Computed values

SevenNet-0 (machine-learned potential) gives C15 ZrFe2 ((001)-plane biaxial strain: -0.5%) an energy relative to the unstrained cell of 0.450 meV/atom and a mean in-plane stress, positive in tension of -0.996 GPa. AM05 predicts that LaGa2 (space group P6/mmm) has a volume of 23.1 Å³/atom. As measured, it has a volume of 23.72 Å³/atom (293 K, diffraction). HSE06 predicts that PtCoO2 delafossite (ε_[1-100] = -1%, uniaxial) has a density of states within about 0.2 eV of the Fermi level of 0.063 states/eV per atom, an energy relative to the unstrained cell of 0.418 meV/atom and a uniaxial stress, positive in tension of -1.751 GPa. SevenNet-l3i5 (machine-learned potential) predicts that Cu4In3Sn2Sb (space group P3m1) (remark: without LO-TO splitting) has a top optical phonon of 165 cm-1. HSE06+D3 gives C20H18 (space group C2) ((001)-plane biaxial strain: +3.6%) a calculated smallest direct gap of 4.163 eV, an energy relative to the unstrained cell of 0.222 meV/atom and a mean in-plane stress, positive in tension of 0.289 GPa. r2SCAN predicts that ErIrSi3 (space group I4mm) has a density of states within about 0.2 eV of the Fermi level of 1.103 states/eV per atom, a spin polarisation near the Fermi level of -79.24 % and a largest spin moment on one atom of 2.566 μB. PBEsol+DMFT gives CoPt6Fe5 (space group Cmmm) (at 10 GPa) a largest lasting moment of a d shell in the paramagnet of 2.479 μB and a largest instantaneous moment of a d shell of 2.748 μB. r2SCAN gives YCoRuGe2 (space group I-4m2) a density of states within about 0.2 eV of the Fermi level of 0.405 states/eV per atom. PBEsol gives Cu2PbTe3 (space group Imm2) a density of states within about 0.2 eV of the Fermi level of 0.554 states/eV per atom, a shear modulus (Hill average) of 13.23 GPa, a Young's modulus (Hill average) of 36.48 GPa, a Poisson's ratio (Hill average) of 0.379, a longitudinal speed of sound in a polycrystal of 3.144 km/s and a transverse speed of sound in a polycrystal of 1.388 km/s. r2SCAN predicts that Ni2Pd4Cu3Sn3 (space group P3m1) (under 6 GPa pressure) has a volume of 14.3 Å³/atom. r2SCAN+rVV10 predicts that Ni2CuAl4 (space group R-3m) has an energy of formation of -0.23 eV/atom. PET-OMat-S (machine-learned potential) predicts that Fe4IrGa5 (space group P4/mmm) has an energy of formation of -0.11 eV/atom. MACE-MPA-0 (machine-learned potential) gives Al3PtCu4 (space group P2/m) (remark: doubtful: it relaxed to a cell whose proportions differ from the given one's by over 8%) a volume of 13.5 Å³/atom. rVV10 gives CoIr4Zn (space group P4/mmm) (at the lattice parameters of CoPt4Zn) (remark: doubtful) a magnetocrystalline anisotropy (positive for an easy axis) of 0.345 meV/atom and a magnetocrystalline anisotropy per volume (positive for an easy axis) of 3.694 MJ/m³. non-SCC DFTB (tight binding) predicts that orthorhombic tridymite (silicon(IV) oxide) (space group C222_1) ((010)-plane biaxial strain: +2.4%, cell clamped out of plane) has an energy relative to the unstrained cell of 1.505 meV/atom and a mean in-plane stress, positive in tension of 0.700 GPa. HSE06 gives ordered Hf0.5Zr0.5TaN2 (space group R3m) a density of states within about 0.2 eV of the Fermi level of 0.312 states/eV per atom. PET-OMat-S (machine-learned potential) predicts that MnNbGaC (space group P-6m2) (remark: without LO-TO splitting) has a top optical phonon of 617 cm-1. rVV10 predicts that ordered GaSe0.625S0.375 (space group P3m1) has an energy of formation of -0.62 eV/atom. PBEsol predicts that Sc2CrCu9 (space group P4/mmm) (at the lattice parameters of Sc2CrNi9) has a mean distance to the nearest neighbour of 2.509 Å and a mean distance from the Cu site to its 12 nearest neighbours of 2.543 Å. MS-B86bl gives Ga2Al2N3Sb (space group R3m) a volume of 14.3 Å³/atom. PET-OMat-S (machine-learned potential) gives CuAl3In2Se8 (space group P-4) (remark: without LO-TO splitting) a top optical phonon of 371 cm-1. r2SCAN predicts that CuAl2-type AgIn2 (ε_[001] = +0.75%, uniaxial) has a volume of 22.5 Å³/atom. As measured, unstrained AgIn2 (I4/mcm) has a volume of 22.17 Å³/atom (diffraction). r2SCAN gives La2Pt2Pd4B (space group I4/mmm) ((001)-plane biaxial strain: -1%) a volume of 17.4 Å³/atom. HSE06 predicts that Hf3Zr3PdSb2 (space group P-62m) ((0001)-plane biaxial strain: +1.5%) has a density of states within about 0.2 eV of the Fermi level of 0.373 states/eV per atom. HSE06 gives Zn2SnSiAs4 (space group Ama2) (remark: doubtful: it includes the strain energy of another functional's geometry) an energy of formation of -0.21 eV/atom. MACE-MPA-0 (machine-learned potential) predicts that Ba3SiO (space group Pm-3m) has a volume of 31.1 Å³/atom. r2SCAN+rVV10 gives VPbO2 (space group R-3m) a calculated band gap of 0.00 eV. PBEsol+DMFT gives CoZn (space group Pmmn) (at the lattice parameters of PdZn) a largest lasting moment of a d shell in the paramagnet of 1.190 μB, a largest instantaneous moment of a d shell of 1.687 μB and a mass enhancement of the quasiparticles of 4.464. r2SCAN predicts that ZrTi2Pt3Si3 (space group P3m1) (+2% biaxial strain in the (0001) plane) has a mean electron mass of 0.54 m_e. PET-OMAD-S (machine-learned potential) gives Cu3Ti-type Cu3Sn (ε_[010] = -1.2%, uniaxial) an energy relative to the unstrained cell of 0.690 meV/atom and a uniaxial stress, positive in tension of -1.367 GPa. PET-OMat-S (machine-learned potential) gives AgCu2PTe4 (space group P1) an energy of formation of 0.02 eV/atom. PBEsol gives CrW3C2N2 (space group P3m1) a lowest optical phonon at the zone centre (negative if imaginary) of 98.52 cm⁻¹.